Simulation summary

crystal & symmetry & system & measured & functional & remark & result \\
\hline
Sr2ZnTe2F2 & P-4m2 & - & - & hybrid DFT (HSE06) & - & lowest optical phonon at the zone centre (negative if imaginary) 62.00 cm⁻¹ \\
WSTe & R3m, rhombohedral & - & - & r2SCAN+D3(BJ) & - & lowest optical phonon at the zone centre (negative if imaginary) 20.96 cm⁻¹ \\
PdAuAgIn & I-4m2, tetragonal & -1.2% biaxial strain in the (100) plane & - & SevenNet-0 (machine-learned potential) & - & lowest optical phonon at the zone centre (negative if imaginary) 72.09 cm⁻¹ \\
ordered In0.5Ga0.5P0.5Sb0.5 & P3m1, trigonal & -1% biaxial strain in the (0001) plane & - & DFT-PBEsol & - & lowest optical phonon at the zone centre (negative if imaginary) 32.89 cm⁻¹ \\
B2AsN & P-4m2, tetragonal & +0.5% biaxial strain in the (001) plane & - & hybrid DFT (HSE06) & - & lowest optical phonon at the zone centre (negative if imaginary) 332.6 cm⁻¹ \\
chalcopyrite CuAlSe2 & I-42d & - & - & PET-OMat-S (machine-learned potential) & - & lowest optical phonon at the zone centre (negative if imaginary) 56.81 cm⁻¹ \\
Ag2HgPbTe4 & I-42m & - & - & DFT (r2SCAN) & - & lowest optical phonon at the zone centre (negative if imaginary) 23.17 cm⁻¹ \\
Cd4ZnSTe4 & R3m & -0.5% biaxial strain in the (11-20) plane & - & hybrid DFT (HSE06) & - & lowest optical phonon at the zone centre (negative if imaginary) 22.92 cm⁻¹ \\
ZrNbNiSi3 & Amm2 & - & - & DFT (r2SCAN) & - & lowest optical phonon at the zone centre (negative if imaginary) 125.1 cm⁻¹ \\
MgSc2Pd3 & P4/mmm & - & - & MACE-MPA-0 (machine-learned potential) & - & lowest optical phonon at the zone centre (negative if imaginary) 77.19 cm⁻¹ \\
Mg2GaSi & Amm2 & -0.75% uniaxial strain along [100] & - & DFT (r2SCAN) & - & lowest optical phonon at the zone centre (negative if imaginary) 132.9 cm⁻¹ \\
CdAu2Al & P4/mmm, tetragonal & - & - & hybrid DFT (HSE06) & - & lowest optical phonon at the zone centre (negative if imaginary) 48.84 cm⁻¹ \\
fluorite-type SrCl2 & - & - & thermal conductivity 2.3 W/(m K) (300 K) & DFT-PBEsol & - & lowest optical phonon at the zone centre (negative if imaginary) 141.3 cm⁻¹; mean lattice thermal conductivity at 300 K 2.770 W/(m K); mean lattice thermal conductivity at 300 K with a single isotope of each element 2.791 W/(m K) \\
Ag2CO3 & P2_1/m, monoclinic & -0.75% biaxial strain in the (010) plane & - & DFT (r2SCAN) & - & lowest optical phonon at the zone centre (negative if imaginary) 17.95 cm⁻¹ \\
TaW5 & Cmmm, orthorhombic & -1.2% uniaxial strain along [001] & - & hybrid DFT (HSE06) & - & lowest optical phonon at the zone centre (negative if imaginary) 155.4 cm⁻¹ \\
Rh2AgZn3 & Cmmm, orthorhombic & - & - & BEEF-vdW & - & lowest optical phonon at the zone centre (negative if imaginary) 75.85 cm⁻¹ \\
MgRhZnGa & F-43m, cubic & - & - & hybrid DFT (HSE06) & - & lowest optical phonon at the zone centre (negative if imaginary) 95.94 cm⁻¹ \\
BiGaO3 & Pcca, orthorhombic & - & - & r2SCAN+D3(BJ)-ATM & - & lowest optical phonon at the zone centre (negative if imaginary) 23.21 cm⁻¹; mean electronic relative permittivity 4.790; long-wavelength refractive index (mean over directions) 2.189 \\
RhNiAl2 & Cmmm, orthorhombic & - & - & DFT (r2SCAN) & - & lowest optical phonon at the zone centre (negative if imaginary) 130.9 cm⁻¹ \\
ordered Cd0.6Zn0.4Te & R3m, rhombohedral & +1.5% uniaxial strain along [11-20] & - & hybrid DFT (HSE06) & - & lowest optical phonon at the zone centre (negative if imaginary) 23.61 cm⁻¹ \\
AgGeSeS2 & C2/m, monoclinic & -1.5% biaxial strain in the (001) plane & - & r2SCAN+D3(BJ) & - & lowest optical phonon at the zone centre (negative if imaginary) 33.57 cm⁻¹ \\
ordered Cd0.5Hg0.5Te & R3m, rhombohedral & - & - & DFT-PBEsol & - & lowest optical phonon at the zone centre (negative if imaginary) 19.30 cm⁻¹ \\
Cd2PbS2Se & P1, triclinic & - & - & DFT-PBEsol & - & lowest optical phonon at the zone centre (negative if imaginary) 31.97 cm⁻¹ \\
BiCuSeO & P4/nmm, tetragonal & -1.5% biaxial strain in the (001) plane & - & DFT (r2SCAN) & - & lowest optical phonon at the zone centre (negative if imaginary) 48.74 cm⁻¹ \\
MgLa2Y & P4mm & - & - & DFT (r2SCAN) & - & lowest optical phonon at the zone centre (negative if imaginary) 63.56 cm⁻¹ \\
TiIrCoGe & I-4m2, tetragonal & +1% uniaxial strain along [001] & - & PET-OMat-S (machine-learned potential) & - & lowest optical phonon at the zone centre (negative if imaginary) 125.4 cm⁻¹ \\
SrMg2PAs & P3m1, trigonal & - & - & hybrid DFT (HSE06) & - & lowest optical phonon at the zone centre (negative if imaginary) 115.1 cm⁻¹ \\
kotulskite (PdTe) & P6_3/mmc, hexagonal & -2.4% biaxial strain in the (10-10) plane & unstrained PdTe (P63/mmc): electron–phonon coupling constant 0.7 (polycrystal, by McMillan's formula, McMillan formula from Tc and a Debye temperature of 200 K) & DFT-PBEsol & - & lowest optical phonon at the zone centre (negative if imaginary) 58.76 cm⁻¹; electron-phonon coupling constant λ 0.618; electrons' mean free path at 300 K 5.549 nm \\
Sn3S4Se2 & C2/m, monoclinic & - & - & PET-MAD-S 1.6+D3(BJ) (machine-learned potential) & - & lowest optical phonon at the zone centre (negative if imaginary) 52.11 cm⁻¹ \\
Ga2Al2N3As & P3m1 & at 5 GPa & - & DFT-PBEsol & - & lowest optical phonon at the zone centre (negative if imaginary) 35.05 cm⁻¹ \\
CN & Pnnm, orthorhombic & - & - & DFT-PBEsol & - & lowest optical phonon at the zone centre (negative if imaginary) 288.6 cm⁻¹; mean lattice thermal conductivity at 300 K 481.4 W/(m K); mean lattice thermal conductivity at 300 K with a single isotope of each element 491.6 W/(m K) \\
Mn2InC2 & Cmmm, orthorhombic & - & - & DFT-PBEsol & not the ground state & lowest optical phonon at the zone centre (negative if imaginary) -28.25 cm⁻¹ \\